First-principles data

Calculations on Pr6O10 (P1) with HSE06 hybrid DFT (remark: 4f levels left out) yield a calculated energy gap of 5.14 eV.
With r²SCAN+rVV10, we obtain for scandium fluoride (Cmmm) a K0 of 24 GPa. Experimentally, ScF3 (Pm-3m) has a bulk modulus of 60 GPa (powder, high-pressure diffraction in silicone oil).
Calculations on LiGeP (P63mc) with r2SCAN meta-GGA yield a calculated energy gap of 0.53 eV.
Calculations on thallium cobalt chloride (TlCo2Cl6) (P-31m) with r²SCAN+U yield a calculated energy gap of 0.00 eV.
With r2SCAN meta-GGA, we obtain for CaTiBi (P4/nmm) an E_f of -0.60 eV atom⁻¹.
With r²SCAN with spin-orbit coupling, we obtain for half-Heusler SnAuSc (F-43m) a r2SCAN+SOC band gap of 0.09 eV.
Calculations on lanthanum iron phosphide (LaFe2P2) (I4/mmm) (NSP calculation) with r2SCAN meta-GGA yield a ρ of 6.56 g cm⁻³, an E_coh of 4.88 eV atom⁻¹ and a N(EF) of 0.742 per eV per atom.
Calculations on cesium palladium iodide (Cs2PdI4) (I4/mmm) with r2SCAN meta-GGA yield an E_f of -1.15 eV atom⁻¹.
Calculations on LaBeZnH7 (Cm) with r²SCANh yield a V/N of 9.5 Å^3/atom.
With DFT (PBE), we obtain for potassium lithium aluminum fluoride (KLi2AlF6) (C2/m) a magnetic moment per atom of 0.00 μB/atom.
Calculations on lithium bismuth oxide (Li11BiO8) (P-1) with r2SCAN meta-GGA yield a V/N of 9.4 Å^3/atom.
Calculations on CaAlSiO4F (C2/c) with r2SCAN meta-GGA yield an ε∞ (r2SCAN) of 2.78.